crystal	space group	case	functional	remark	result	measured
CuAl	P4/mmm, no. 123	-	DFT (r2SCAN)	-	DOS within ~0.2 eV of E_F 0.283 states/eV per atom; Fermi velocity averaged over the Fermi surface 9.451 10⁵ m/s	-
SnNiAg2	Pmm2, no. 25	-	SevenNet-l3i5 (machine-learned potential)	-	ΔE_f 0.0 eV/atom	-
zirconium monoarsenide (ZrAs)	Fm-3m, no. 225	-	SCAN	-	volume 20 Å3/atom	ZrAs (P63/mmc): volume 20.16 Å³/atom (diffraction)
SnMo3S8	Pmm2, no. 25	-1.2% biaxial strain parallel to (010)	DFT (LDA)	doubtful: the average over energy may be far from the value at the Fermi level itself, and can even change the other way	DOS within ~0.4 eV of E_F 0.229 states/eV per atom	-
VWO5	Pmma	-	DFT-PBE	-	ΔE_f -2.1 eV/atom	-
wurtzite cadmium sulphide	P6_3mc, no. 186	uniaxial [0001] strain of +2.4%	PET-OMAD-S (machine-learned potential)	-	volume 25 Å3/atom	unstrained CdS (P63mc): volume 25.12 Å³/atom (diffraction)
CrNiP	P-62m, no. 189	-	DFT-PBE	-	DOS within ~0.2 eV of E_F 0.806 states/eV per atom; spin polarization near the Fermi level 24.25 %; max. atomic spin moment m_s 1.136 μ_B	-
PbAuNd	P-3m1, no. 164	-	r2SCAN+D3(BJ)	doubtful: it includes the strain energy of another functional's geometry	ΔE_f -0.7 eV/atom	-
ordered K0.5Na0.5Cl	P-3m1, no. 164	+0.75% biaxial strain parallel to (0001)	rev-vdW-DF2	-	orientationally averaged effective hole mass (harmonic average) 1.423 m₀; energy difference ΔE with respect to the unstrained lattice 0.395 meV per atom; average in-plane stress (tensile positive) 0.316 GPa	-
germanium selenide (GeSe)	-	2D sheet, -3% in-plane biaxial strain	DFT (LDA)	doubtful: the k-points may have missed a band edge, or a crossing of bands	calculated band-gap energy 0.4 eV	-
Hf2SnSiO8	Pm	-	DFT-PBE	doubtful: it includes the strain energy of another functional's geometry	ΔE_f -2.7 eV/atom	-
TiHfS2Se2	-	2D sheet, -1.6% in-plane biaxial strain	revTPSS	-	ionization potential (IP) 5.5 eV	-
AlGa2InS6	Cm, no. 8	-	DFT-PBE	doubtful	orientationally averaged effective hole mass (harmonic average) 1.069 m₀	-
Ti2ZrHfO8	I-4, no. 82	ε_biax = +2.4% in the (001) plane, all other strains zero	DFT-PBE	-	calculated band-gap energy 3.0 eV	-
rutile titanium dioxide	-	7.5 GPa	DFT (LDA)	-	calculated smallest valence-to-conduction band gap at the same k-point 1.800 eV	TiO2 (rutile, P42/mnm) at ambient pressure: smallest direct gap 3.2 eV
NbZrO4	P-4m2	+0.5% biaxial strain in the (100) plane	DFT-PBE	-	volume 11 Å3/atom	-
Na3TaO8	I-42m	-	MACE-MPA-0 (machine-learned potential)	doubtful: it relaxed to a cell whose proportions differ from the given one's by over 8%	minimum optical phonon frequency ω_min at the Γ point (imaginary modes negative) 30.16 cm-1	-
ordered Mg0.5Zn0.5O	R-3m, no. 166	-	DFT-PBE	-	ΔE relative to Pmmn 2.24 meV per atom	-
Al3B3N5As	P3m1, no. 156	keeping the Al3B3N5P lattice	rev-vdW-DF2	doubtful: the cells may differ in a second way, such as a distortion that only some of them made, so their differences needn't come from the stated change	DOS within ~0.4 eV of E_F 0.115 states/eV per atom	-
Sn	P63/mmc	-	DFT-PBE	-	volume 37 Å3/atom	Sn (I41/amd): volume 27.05 Å³/atom (diffraction)
Zr2TiPb3O9	Cmmm, no. 65	-	WC	-	ΔE_f -2.5 eV/atom	-
ZnCd6STe6	Cm, no. 8	+0.5% biaxial strain parallel to (100)	DFT-PBEsol	-	electron band mass 0.06 m₀	-
ordered PbS0.5Se0.5	R-3m, no. 166	-	B3LYP	-	calculated smallest valence-to-conduction band gap at the same k-point 1.458 eV	PbS0.5Se0.5 (alloy, Fm-3m): band gap 0.33 eV (300 K)
PtPdSe2	P-3m1, no. 164	-	DFT-PBEsol	-	density ρ 10.51 g/cc; mean distance to the closest neighbouring atom 2.617 Å; unit cell dimension a 3.876 Å; unit cell dimension c 5.579 Å; average of the 6 shortest interatomic distances from the Se site 2.637 Å	-
WNbS2Te2	P3m1, no. 156	-	PBE+D3(BJ)	-	volume 21 Å3/atom	-
Al3InP2As2	Pmm2, no. 25	uniaxial [100] strain of -0.8%	DFT (r2SCAN)	-	volume 23 Å3/atom	-
BaRbI3	Pnma, no. 62	-	RPBE	-	electron band mass 1.06 m₀	-
Al5BN6	P3m1	-	DFT-PBEsol	-	orientationally averaged effective hole mass (harmonic average) 0.847 m₀	-
GaAl2Sc3N6	Pmm2, no. 25	-	mBJ	-	electron band mass 0.50 m₀	-
MoSi2-type Al2Os	-	+0.8% biaxial strain parallel to (001)	PET-OMAD-S (machine-learned potential)	-	energy difference ΔE with respect to the unstrained lattice 1.783 meV per atom; average in-plane stress (tensile positive) 2.575 GPa	-
CuNi	Cmmm, no. 65	-	PET-OMat-S (machine-learned potential)	-	ΔE relative to P4/mmm 21.09 meV per atom	-
Zn2GeSiN4	P2_1, no. 4	ε = -3% along [100], all other strain components zero	WC	-	calculated smallest valence-to-conduction band gap at the same k-point 2.515 eV	-